Ti5Pb3 (space group Cmcm) was studied in r2SCAN, from the Fermi surface, where its average unscreened plasma frequency equals 1.71 eV. Within r2SCAN+rVV10, Se2S (space group C2/m) is found to have a total magnetic moment per atom of 0.00 μB per atom. Within Boltzmann equation in r2SCAN, Ca2In2O5 (space group Pnma) is found to have a r2SCAN BTE coherent share of κ_lat at room temperature of 13.08 %, a lattice thermal conductivity anisotropy ratio κ_max/κ_min at room temperature (BTE, r2SCAN) of 1.18, a κ_lat along the lowest-conductivity axis (T = 300 K, BTE, r²SCAN) of 3.68 W m-1 K-1, an average frequency-normalised phonon linewidth at room temperature (Boltzmann transport, r2SCAN) of 2.26 % and an average lattice thermal conductivity at room temperature from the Boltzmann transport equation with r2SCAN of 3.91 W m-1 K-1. LiFe2CrV2O8 (space group P43212) was studied in r2SCAN+U, where its crystal density equals 4.62 g/cc and its formation energy ΔE_cp relative to the most competing phases equals -2 meV/atom. Within r2SCAN, Si13C14P (space group R3) is found to have a crystal density of 3.27 g/cc, a formation energy ΔE_cp relative to the most competing phases of 39 meV/atom, a cohesive energy (E_coh) of 6.33 eV/atom and an electronic DOS g(E_F) of 0.06 per eV per atom. Within r2SCAN+U, at 300 K with vibrations, Mg9Fe3Al8Si12O48 (space group C2) is found to have a finite-temperature volume V at room temperature (r²SCAN+U, vibrations included) of 9.57 Å3/atom. Within r2SCAN+U, NiCoO2 (space group P4/mmm) is found to have a cell volume per atom of 9.4 Å3/atom. CaBe2Sb2 (space group C2/m) was studied in HSE06, where its calculated band-gap energy equals 0.74 eV. Within r2SCAN, MgAgGa (space group Pnma) is found to have an energy width of the hyperbolic regime of 0.00 eV, a C* value in CIELAB colour space of 5, a L* value of 85, an a* value of 1, a b* of -5 and a smallest principal plasma frequency ħω_p of 4.85 eV. Within HSE06, Cu2ZnGeTeS3 (space group Cm) is found to have a calculated direct band gap of 1.22 eV, a crystal density of 4.87 g/cc and a formation energy ΔE_cp relative to the most competing phases of 45 meV/atom. RbHf6(CN2)2F21 (space group C2/m) was studied in r2SCANh, where its low-frequency dielectric constant equals 7.2. PbS (space group Cmcm) was studied in HSE06, where its calculated band-gap energy equals 1.61 eV. Measurements on PbS (NaCl type, Fm-3m) find a band gap of 0.42 eV (300 K, direct). Within HSE06, B4As3P (space group P-43m) is found to have a calculated band-gap energy of 1.82 eV. Within r2SCAN+U, LiBaAlV2Si3O12 (space group P21) is found to have a cell volume per atom of 11.7 Å3/atom. Na3Fe2RhAs3 (space group Pmmn) was studied in r2SCAN, where its max. atomic moment equals 2.90 μ_B, its spontaneous magnetization equals 0.00 T, its abs(P(E_F)) equals 0.00 % and its E(lowest non-FM order) − E(FM) equals -186 meV per magnetic atom. Within r2SCAN, a (103) slab of HfGeS3 (space group Pnma) is found to have a γ_surf of 0.08 J/m^2. Within MPB, on r2SCAN+rVV10 with the gap of HSE06, Pt4Hf3S14 (space group R-3) is found to have a minimum center-to-center spacing of two waveguides at a wavelength of 1310 nm of 892 nm. Li2BiSbSe4 (space group P21/m) was studied in HSE06, where its calculated band-gap energy equals 1.65 eV. LaAcBe2O5 (space group Cc) was studied in HSE06, where its calculated band-gap energy equals 5.77 eV. A (10-10) slab of Ba3ZnTe2S3 (space group P63/m) was studied in r2SCAN+rVV10, where its ionization potential (IP) equals 3.73 eV. Within r2SCAN, sperrylite (PtAs2) is found to have an enthalpy of formation of -0.59 eV/atom. In the lab, it shows a formation enthalpy of -176 kJ/mol, or -0.607 eV per atom (give or take 0.051, at 298 K, from decomposition pressures by torsion effusion). BeSiSe3 (space group Cm) was studied in r2SCAN, where its crystal density equals 4.14 g/cc, its formation energy ΔE_cp relative to the most competing phases equals 98 meV/atom and its cohesive energy (E_coh) equals 3.80 eV/atom. Within r2SCAN, Na7BiMg2HgTeO12 (space group P2) is found to have a cell volume per atom of 12.0 Å3/atom. Within DD-r2SCANH with spin-orbit coupling, AgBiTi2O6 (space group R3) is found to have a calculated band-gap energy of 3.51 eV.